Computed values

PBE+U gives Cs2Co3ZrF12 in R-3m a ΔE_f of -3.03 eV atom⁻¹.

HSE gives LiNbCl6 in R-3 (-2.4% uniaxial strain along [0001]) a calculated lowest direct bandgap of 3.100 eV.

PET-MAD-S 1.6 (machine-learned potential) predicts that Sn5S4Se in Immm has a ΔE_f of -0.42 eV atom⁻¹.

r²SCAN predicts that SrCaGaSbO6 in I-4 has an average electron effective mass of 0.33 m_0.

non-SCC DFTB (tight binding) predicts that SiO2 in C2 (-2% uniaxial strain along [010]) has an average volume per atom of 16.1 Å3/atom. As measured, unstrained SiO2 (P3221) has a volume of 12.56 Å³/atom (diffraction).

DFT-LDA predicts that GeSi3O8 in C2 has an average volume per atom of 12.9 Å3/atom.

LDA+U predicts that Na2MnF6 in Fm-3m has a total magnetic moment per atom of 0.33 μ_B/atom.

GGA-PBE gives CrC in I4/mmm (on the lattice of CrN) a DOS within ~0.4 eV of E_F of 1.100 states/eV per atom and a largest local magnetic moment (spin contribution) of 0.000 μB.

r²SCAN predicts that rock-salt HfN in Fm-3m has a DOS within ~0.2 eV of E_F of 0.296 states/eV per atom, a mean carrier speed at the Fermi energy of 11.13 10⁵ m/s, a G_H of 168.6 GPa, a VRH Young's modulus of 424.3 GPa, an elastic tensor component C11 of 633.3 GPa and an elastic tensor component C12 of 121.9 GPa. Experiment gives it a shear modulus of 141 GPa (isotropic average), a Young's modulus of 411 GPa (rock salt), a C11 of 679 GPa (rock salt) and a C12 of 119 GPa (295 K, neutron scattering).

GGA-PBEsol predicts that Al4As3Sb in Pmm2 (using the Ga4As3Sb cell parameters) has a G_H of 36.31 GPa, a VRH Young's modulus of 93.00 GPa, a VRH Poisson's ratio of 0.281, a polycrystalline P-wave velocity of 5.512 km s⁻¹ and a transverse wave speed c_T in a polycrystalline solid of 3.044 km s⁻¹.

r2SCAN+D3(BJ)-ATM gives VNbO4 in Pmma (uniaxial [010] strain of +3%) a DOS within ~0.4 eV of E_F of 0.338 states/eV per atom, a spin polarization near the Fermi level of 60.60 % and a largest local magnetic moment (spin contribution) of 1.144 μB.

optB88-vdW predicts that RuIr in R-3m has a DOS within ~0.2 eV of E_F of 0.970 states/eV per atom and a mean carrier speed at the Fermi energy of 6.847 10⁵ m/s.

revPBE predicts that NiTiCl6 in R3 (under biaxial strain of -1.5% in the (0001) plane) has a calculated bandgap of 1.34 eV.

WC predicts that CdZn3O4 in P1 (ordered, space group P1, 42% unlike pairs) has an average volume per atom of 12.8 Å3/atom.

r2SCAN+rVV10 predicts that BP in Fmm2 has an average volume per atom of 16.8 Å3/atom. Measurements on BP (F-43m) find a volume of 11.68 Å³/atom (diffraction).

GGA-PBEsol gives a free-standing 2D crystal of CdCoBr4 (biaxial in-plane strain ε = +2%) a largest local magnetic moment (spin contribution) of 2.405 μB.